First-principles data

Formula & Space group & Theory & Formation energy [eV/atom] & experimental value \\
\hline
Na2 O13 Ti6 & C2/m, no. 12 & BEEF-vdW & -2.91 & formation enthalpy -6320 kJ/mol (powder, 298.15 K, hydrofluoric acid solution calorimetry) \\